Calculated properties

We ran r2SCAN on Sr₄RuFe₃O₁₂ (#123) and found that its a-axis length is 5.488 angstrom and its c-axis length is 7.753 angstrom.
When Lu_{Sr} in SrCuSb (#194) (25% Lu) is calculated with r2SCAN, the a-axis length is 4.474 angstrom, the c-axis length is 8.568 angstrom, the average distance from the dopant site to its 12 nearest neighbors is 3.083 angstrom and the ΔV/V (per-atom volumes) is -5.390 %.
When Hg_{Cu} in stannite Cu₂ZnGeTe₄ (1 in 8) is calculated with r2SCAN, the a-axis length is 6.095 angstrom, the c-axis length is 12.06 angstrom, the average distance from the dopant site to its 4 nearest neighbors is 2.799 angstrom and the ΔV/V (per-atom volumes) is 2.895 %.
We ran r2SCAN on Pt_{Au} (site 4 of 7) in Au₁₃Cu₃ (#38) (1 in 26) and found that its a-axis length is 7.937 angstrom, its lattice constant b is 7.979 angstrom, its c-axis length is 8.322 angstrom, its average distance from the dopant site to its 12 nearest neighbors is 2.863 angstrom and its ΔV/V (per-atom volumes) is -0.456 %.
When C_{N} (next to 1 Ge and 3 Si) in ZrGe₂Si₃N₈ (#44) (1 in 16) is calculated with r2SCAN, the a-axis length is 5.748 angstrom, the lattice constant b is 5.861 angstrom, the c-axis length is 8.202 angstrom, the average distance from the dopant site to its 4 nearest neighbors is 2.020 angstrom and the ΔV/V (per-atom volumes) is 0.963 %.
When HfRh₆Sb (#123) is calculated with r2SCAN, the a-axis length is 5.543 angstrom and the c-axis length is 3.923 angstrom.
We ran r2SCAN on Co substituting for Ni in RhNiSi2 (P4mm) (12.5% Co) and found that its a-axis length is 3.169 angstrom, its c-axis length is 4.928 angstrom, its average distance from the dopant site to its 10 nearest neighbors is 2.554 angstrom and its ΔV/V (per-atom volumes) is -0.164 %.
We ran PBEsol on a (10-10) film of Zr6PdSe2 (about 13 Å thick (on the ordered crystal's own axes)) and found that its a-axis length is 3.653 angstrom, its lattice constant b is 7.445 angstrom, its ⟨dNN⟩ is 2.732 angstrom and its vertical distance between the top and bottom atoms is 11.20 angstrom.
We ran r2SCAN on Zr₄InN₂ (#63) and found that its a-axis length is 3.431 angstrom, its lattice constant b is 11.42 angstrom and its c-axis length is 11.84 angstrom.
When Fe_{Rh} in ScRh₂Ni (#123) (1 in 16) is calculated with r2SCAN, the a-axis length is 3.893 angstrom, the c-axis length is 3.706 angstrom, the average distance from the dopant site to its 12 nearest neighbors is 2.699 angstrom and the ΔV/V (per-atom volumes) is 0.161 %.
When Zr2SiAsTe2 (P-4m2) is calculated with rev-vdW-DF2, the a-axis length is 3.752 angstrom, the c-axis length is 9.781 angstrom, the ρ_calc is 6.522 g/cm3, the ⟨dNN⟩ is 2.812 angstrom and the mean separation ⟨d⟩ between silicon and its 8 closest neighbors is 2.728 angstrom.
When Si_{B} (site 3 of 4) in Al₄B₄N₇P (#6) (12.5% Si) is calculated with r2SCAN, the a-axis length is 5.717 angstrom, the lattice constant b is 2.782 angstrom, the c-axis length is 9.651 angstrom, the average distance from the dopant site to its 3 nearest neighbors is 1.744 angstrom and the ΔV/V (per-atom volumes) is 3.954 %.
We ran r2SCAN on Hf₇TaC₆N₂ (#8) and found that its a-axis length is 5.620 angstrom, its lattice constant b is 3.245 angstrom and its c-axis length is 21.28 angstrom.
We ran r2SCAN+D3(BJ) on demicheleite-(Cl) (BiSCl) and found that its a-axis length is 7.806 angstrom, its lattice constant b is 3.988 angstrom and its c-axis length is 9.912 angstrom. When it is measured, a = 7.7, b = 4, c = 9.87 Å (diffraction, on the paper's own axes).
When CsKS (P4/nmm) is calculated with r2SCAN, the a-axis length is 5.123 angstrom and the c-axis length is 8.241 angstrom.
When Al substituting for In (site 1 of 5) in In5GaP5As (Cm) (1 in 15) is calculated with r2SCAN, the a-axis length is 15.33 angstrom, the lattice constant b is 4.112 angstrom, the c-axis length is 9.838 angstrom, the average distance from the dopant site to its 4 nearest neighbors is 2.393 angstrom and the ΔV/V (per-atom volumes) is -1.317 %.
We ran r2SCAN on ScNbFeSi₂ (#12) and found that its a-axis length is 9.866 angstrom, its lattice constant b is 3.763 angstrom, its c-axis length is 9.219 angstrom, its ρ_calc is 5.486 g/cm3, its ⟨dNN⟩ is 2.411 angstrom and its β (conventional cell) is 117.9 °.
When a free-standing 2D crystal of TaMoSe₃Te is calculated with r2SCAN, the a-axis length is 3.451 angstrom, the lattice constant b is 11.90 angstrom and the vertical distance between the top and bottom atoms is 3.850 angstrom.
When Zn_{Cu} (site 2 of 2) in CaMg₆Cu₆ (#12) (1 in 12) is calculated with r2SCAN, the a-axis length is 10.59 angstrom, the lattice constant b is 9.175 angstrom, the c-axis length is 5.185 angstrom, the average distance from the dopant site to its 10 nearest neighbors is 2.725 angstrom and the ΔV/V (per-atom volumes) is 0.840 %.
When Ga_{Zn} (next to 1 S and 3 Se) in ordered Mg₀.₅Zn₀.₅S₀.₅Se₀.₅ (#6) (25% Ga) is calculated with r2SCAN, the a-axis length is 5.669 angstrom, the lattice constant b is 4.016 angstrom, the c-axis length is 8.166 angstrom, the average distance from the dopant site to its 4 nearest neighbors is 2.551 angstrom and the ΔV/V (per-atom volumes) is 2.438 %.
When Nb_{V} in MgV₂O₄ (#141) (1 in 8) is calculated with r2SCAN, the a-axis length is 5.938 angstrom, the c-axis length is 8.559 angstrom, the average distance from the dopant site to its 6 nearest neighbors is 2.025 angstrom and the ΔV/V (per-atom volumes) is 2.568 %.
When Br_{Te} in a sheet of TaWS₃Te (1 in 6) is calculated with r2SCAN, the a-axis length is 3.283 angstrom, the lattice constant b is 5.802 angstrom, the vertical distance between the top and bottom atoms is 3.655 angstrom, the average distance from the dopant site to its 3 nearest neighbors is 2.641 angstrom and the relative change in area per atom is 0.266 %.
We ran PBEsol on Mg₃V₂O₈ (#64) and found that its a-axis length is 6.042 angstrom, its lattice constant b is 11.43 angstrom and its c-axis length is 8.301 angstrom. In experiments on it, a = 6.065, b = 11.442, c = 8.316 Å (orthorhombic, powder XRD, on the paper's own axes).
When Li₂Sn₂Se₃ (#2) is calculated with r2SCAN, the a-axis length is 4.294 angstrom, the lattice constant b is 6.738 angstrom and the c-axis length is 7.098 angstrom.